Computed values

| crystal | symmetry | case | experiment | functional | remark | result |
|---|---|---|---|---|---|---|
| CuAu-I ordered InGaAs<sub>2</sub> | - | - | - | revTPSS | - | V/N 25.6 Å³ per atom |
| K | Im-3m, #229 | - | volume = 72.23 Å³/atom (78 K, diffraction) | DFT (PBEsol) | - | V/N 70.2 Å³ per atom |
| AlAsO4 | P3121 | - | - | DFT-LDA | doubtful | directionally averaged hole effective mass (harmonic mean) 3.805 mₑ |
| ScInN<sub>2</sub> | P4/mmm, #123 | at 1.5 GPa | - | DFT (PBEsol) | - | theoretical min. direct gap 1.012 eV |
| Ga4P3As | P-4m2 | - | - | HSE06 hybrid DFT | - | theoretical min. direct gap 2.111 eV |
| PbSi5C4Ge2 | R3 | - | - | DFT-LDA | - | V/N 14.4 Å³ per atom |
| WMoN<sub>2</sub> | Imm2, #44 | -0.5% uniaxial strain along [100] | - | DFT (PBEsol) | doubtful: the average over energy may be far from the value at the Fermi level itself, and can even change the other way | electronic density of states near the Fermi level (within about 0.2 eV) 0.420 states/eV per atom |
| ZrSe<sub>2</sub> | P-3m1, #164 | - | band gap = 1.12 eV (single crystal, optical absorption) | HSE06 hybrid DFT | doubtful: the step to a band edge, which was taken from another method's bands, may not hold here | theoretical bandgap energy 0.63 eV |
| CoNiSi<sub>2</sub> | P2<sub>1</sub>, #4 | -1% uniaxial strain along [001] | - | DFT-LDA | - | electronic density of states near the Fermi level (within about 0.2 eV) 0.392 states/eV per atom; elastic strain energy 0.812 meV per atom; uniaxial stress (tension positive) -2.451 GPa |
| Cs<sub>2</sub>SrPbCl<sub>6</sub> | P4/mmm, #123 | - | - | PBEsol+D3 | - | heat of formation -2.24 eV atom⁻¹ |
| LaGdW<sub>2</sub>N<sub>6</sub> | Amm2, #38 | - | - | PBE+U | - | highest spin magnetic moment among all atomic sites 6.850 Bohr magnetons |
| Co | Fm-3m, #225 | - | Co (cubic close-packed (fcc), nanocrystalline, Fm-3m): ordered moment = 1.8 μB (film, 21.6 nm, for Co, 300 K, SQUID magnetometry) | WC | - | electronic density of states near the Fermi level (within about 0.2 eV) 1.127 states/eV per atom; mean carrier speed at the Fermi energy 3.789 10⁵ m/s; spin polarization near the Fermi level -73.73 %; highest spin magnetic moment among all atomic sites 1.668 Bohr magnetons |
| cubic Ag<sub>2</sub>O | - | - | - | DFT (PBEsol) | - | C11 89.54 GPa; C44 -2.13 GPa |
| Al<sub>4</sub>Se<sub>3</sub>Te<sub>3</sub> | P2/m, #10 | - | - | r2SCAN+rVV10 | - | theoretical bandgap energy 0.00 eV |
| Pb<sub>2</sub>HfTiO<sub>6</sub> | Imm2, #44 | - | - | HSE06 hybrid DFT | - | theoretical min. direct gap 4.225 eV |
| Nb<sub>2</sub>CuAl | Pmmm, #47 | -0.5% biaxial strain in the (001) plane | - | r2SCAN meta-GGA | doubtful | mean carrier speed at the Fermi energy 3.807 10⁵ m/s |